Simulation summary

crystal  space group  functional  shear modulus [GPa]  Young's modulus [GPa]  experiment
ZrIrAs  Pnma  r²SCAN+rVV10  93  243  -
TlZr2O2  I4/mmm, tetragonal  r2SCAN meta-GGA  65  168  -
Cs5Ca10Br2Cl2F21  C2, monoclinic  DFT (PBEsol)  24  62  -
NbCr2AlC2  P6_3/mmc, hexagonal  r2SCAN meta-GGA  111  275  -
Na2AgCr2O8  C2/m, monoclinic  r²SCAN+U  19  51  -
CrMoO4  I4_1md, tetragonal  r²SCAN+U  113  291  -
Sr2PbTe3  Immm  r²SCAN+rVV10  23  57  -
BaCuScTe3  Cmcm, orthorhombic  r²SCAN+rVV10  26  65  -
Li4FeRh5O11  P6_3/mmc, hexagonal  r²SCAN+U  56  150  -
Mg5Ni2O8  P-3m1, trigonal  r2SCAN meta-GGA  67  165  -
CsCu6F18  P2/m  r²SCAN+U  45  114  -
K5BaNb6O18  P4/mmm, tetragonal  r2SCAN meta-GGA  109  273  -
Zn4P2S  P4_2/nmc, tetragonal  r²SCAN+rVV10  41  105  -
KZr3F13  R-3m  r²SCAN+rVV10  32  81  -
Co15Ni2Pd  P-62m  r2SCAN meta-GGA  93  244  -
ZrFe4Si2  P4_2/mnm, tetragonal  DFT (PBEsol)  108  274  -
SbSI  Pnma, orthorhombic  r2SCAN meta-GGA  8  20  -
CuNi2O4  C2/c, monoclinic  r²SCAN+U  76  196  -
Fr3NiFe2O6  P-3, trigonal  r²SCAN+U  25  68  -
CuCr4VS8  F-43m, cubic  r2SCAN meta-GGA  42  109  -
CuTaO3  C2/m, monoclinic  r2SCAN meta-GGA  32  81  -
HfV2  I41/amd  r2SCAN meta-GGA  35  96  -
MgNiCoO4  Imma  r²SCAN+U  90  225  -
SiO2  Pnma, orthorhombic  r2SCAN meta-GGA  148  362  Young's modulus 53.9 GPa (MFI zeolite, single crystal, microporous zeolite, nanoindentation); SiO2 (P3121): shear modulus 44.3 GPa (295 K, Voigt-Reuss-Hill average of measured elastic constants)
TaNb7Mn16Sn8  Pmm2  r2SCAN meta-GGA  60  147  -
WRh  Pmma, orthorhombic  r2SCAN meta-GGA  153  395  -
Hg4InAsSe4  R3m  r²SCAN+rVV10  12  35  -
BaCu2S2  I4/mmm  r2SCAN meta-GGA  32  84  -
MgVO2  P21/c  r2SCAN meta-GGA  99  247  -
Ga2V4S7  C2/m, monoclinic  r2SCAN meta-GGA  22  56  -
Co2GeS4  I-4, tetragonal  r2SCAN meta-GGA  31  78  -
Co3Cu5  R-3m  DFT (PBEsol)  76  202  -